Simulation summary

Q: What does vdW-DF-cx give for Hf2ZrTiO8 (Pmm2)?
A: The calculated E_gap is 3.40 eV.

Q: What does DFT-HSE06 give for delafossite CuYO2 (R-3m, No. 166)?
A: The calculated E_gap is 3.86 eV.
In the lab, CuYO2 (phase not stated) shows an optical gap of 3.5 eV.

Task: estimate the r2SCAN+rVV10 result for the (100) surface of Zr2Au (I4/mmm) (5.0 Å film).
Answer: calculated E_gap 0.00 eV

Task: estimate the rVV10 result for TiHf4Ta3Si8 (Pmm2, No. 25).
Answer: calculated E_gap 0.00 eV

Task: estimate the PBE+D3(BJ) result for ZnI2O6 (P3, No. 143) (remark: doubtful).
Answer: calculated E_gap 2.98 eV
In the lab, ZnI2O6 (P21) shows a band gap of 3.9 eV (powder, optical absorption edge).

Q: What does BLYP give for the (11-20) surface of ZnSnAsSb (R3m) (6.4 Å film)?
A: The calculated E_gap is 0.00 eV.

Task: estimate the DFT-HSE06 result for PbB2C2 (I4/mcm, No. 140).
Answer: calculated E_gap 0.00 eV

Task: estimate the LDA (VWN) result for the (111) surface plane of Cu3Au-type Ag3Au (thickness t = 9.4 Å).
Answer: calculated E_gap 0.00 eV

Q: What does PBE+D3(BJ) give for a free-standing 2D crystal of SnSTe (P3m1, No. 156) (thickness of 4 layers)?
A: The calculated E_gap is 0.00 eV.

Task: estimate the HSE06@PBE result for LiAgS (Cmcm, No. 63).
Answer: calculated E_gap 2.34 eV

Q: What does DFT-r2SCAN give for the (100) surface plane of PdCoGe2 (Pmn2_1, No. 31) (thickness t = 6.8 Å)?
A: The calculated E_gap is 0.00 eV.

Task: estimate the DFT-r2SCAN result for thortveitite (scandium pyrosilicate).
Answer: calculated E_gap 5.14 eV

Q: What does RPBE+D3 give for the (10-10) surface plane of wurtzite gallium mononitride (P6_3mc, No. 186) (thickness t = 8.4 Å)?
A: The calculated E_gap is 1.50 eV.
As measured, bulk GaN (wurtzite, P63mc) has a band gap of 3.4 eV (optical).

Task: estimate the HSE03 result for PdTiSi (F-43m, No. 216).
Answer: calculated E_gap 1.00 eV

Q: What does PBE0@PBE give for the (010) surface plane of ordered Mg0.25Zn0.75O (Cm, No. 8) (thickness t = 4.9 Å)?
A: The calculated E_gap is 4.41 eV.
Experiment gives Mg0.25Zn0.75O (alloy, wurtzite, P63mc) a band gap of 3.8 eV (film, 300 K, optical absorption).

Q: What does GW (G₀W₀@PBEsol) give for CaB2SnO6 (R-3)?
A: The calculated E_gap is 6.32 eV.

Task: estimate the rev-vdW-DF2 result for the (010) surface plane of Ga8ScBa (C2/m, No. 12) (thickness t = 6.9 Å).
Answer: calculated E_gap 0.00 eV

Q: What does DFT-PBE give for the (001) surface plane of Nb2Ta (Fmmm, No. 69) (thickness t = 14.0 Å)?
A: The calculated E_gap is 0.00 eV.

Task: estimate the DFT-PBEsol result for AlY3F12 (Im-3m, No. 229).
Answer: calculated E_gap 6.74 eV

Task: estimate the HSEsol result for a free-standing 2D crystal of plumbous oxide.
Answer: calculated E_gap 3.38 eV

Task: estimate the HSE06@PBE result for SrTe2 (Pa-3, No. 205).
Answer: calculated E_gap 2.48 eV

Q: What does DFT-r2SCAN give for the (100) surface plane of titanium monosilicide (Cmmm, No. 65) (thickness t = 10.9 Å)?
A: The calculated E_gap is 0.00 eV.
In experiments on bulk TiSi (Pnma), the band gap is 0 eV (metallic, no gap).

Task: estimate the DFT-PBEsol result for the (010) surface plane of Al3Cu (C2/m, No. 12) (thickness t = 8.4 Å).
Answer: calculated E_gap 0.00 eV

Q: What does HSE06@PBE give for ordered Ga0.2Al0.8P (Cm, No. 8)?
A: The calculated E_gap is 2.25 eV.